- BeZnTe$_{2}$ (space group Pmn2$_{1}$), +1.2% uniaxial strain along [001]: r²SCAN (remark: without LO-TO splitting) ω$_{max}$(Γ) 477 cm⁻¹
- SiC (space group Imm2), +3% biaxial strain in the (001) plane: HSE theoretical electronic band gap 1.04 eV [experiment: unstrained SiC (2H, P63mc): band gap 3.33 eV (indirect)]
- MgLi$_{2}$SiSe$_{4}$ (space group I$\bar{4}$2m): r²SCAN electron effective mass m* 0.27 mₑ
- MnRu$_{2}$As (space group Fm$\bar{3}$m): HISS minimum optical phonon frequency ω$_{min}$ at the Γ point (imaginary modes negative) 184.9 cm⁻¹
- CdSn$_{4}$O$_{5}$ (space group I$\bar{4}$m2), on the lattice of CdZn4O5: r²SCAN density of states N(E) averaged over approximately E$_{F}$ ± 0.2 eV 0.207 states/eV per atom
- skutterudite iridium triantimonide, -2.4% biaxial strain in the (111) plane: PET-MAD-S 1.6 (machine-learned potential) volume per atom 24.6 Å3/atom [experiment: unstrained IrSb3 (Im-3): volume 24.73 Å³/atom (diffraction)]
- Na$_{2}$In$_{3}$Br$_{5}$ (space group C2/m): GGA-PBEsol (remark: doubtful) electron effective mass m* 0.42 mₑ
- Mo$_{4}$GeSn$_{3}$ (space group P$\bar{6}$m2): GGA-PBEsol density of states N(E) averaged over approximately E$_{F}$ ± 0.2 eV 0.727 states/eV per atom, polycrystalline shear modulus in the Voigt-Reuss-Hill approximation 77.99 GPa, VRH-averaged elastic modulus E 202.0 GPa, ν$_{H}$ 0.295, polycrystalline longitudinal elastic wave velocity v$_{l}$ 5.295 km/s, transverse elastic wave velocity in the polycrystal 2.856 km/s
- In$_{3}$AlSe$_{6}$ (space group R3): HSE12s+SOC theoretical minimum direct band gap 0.751 eV
- InAlP2 (space group P-4m2), -1.5% biaxial strain in the (100) plane: r²SCAN c-axis length 11.23 Å, density 3.751 g cm⁻³, ⟨d$_{NN}$⟩ 2.425 Å, min. In–1NN distance 2.507 Å, maximum distance from In to its first-shell neighbors 2.527 Å, perpendicular strain ε$_{⊥}$ along the (100) normal 1.040 %
- MgIn$_{2}$Se$_{4}$ (magnesium indium selenide) (space group I422): r2SCAN+D3(BJ) theoretical electronic band gap 0.48 eV
- TiCo$_{4}$Al$_{3}$ (space group I4/mmm): LDA density of states N(E) averaged over approximately E$_{F}$ ± 0.2 eV 0.824 states/eV per atom, largest local magnetic moment (spin contribution) 0.000 Bohr magnetons, spin polarization near E$_{F}$ 18.49 %